Calculated properties

compound  space group  system  observed  theory  volume [Å³/atom]
monoclinic BaSi2O5  C2/m  -  BaSi2O5 (Pnma): volume = 15.05 Å³/atom (diffraction)  SevenNet-0+D3(BJ) (machine-learned potential)  11.3
orthorhombic HfZrTiN3  Imm2  biaxially strained by +0.75% in the (001) plane  -  DFT-PBEsol  11.0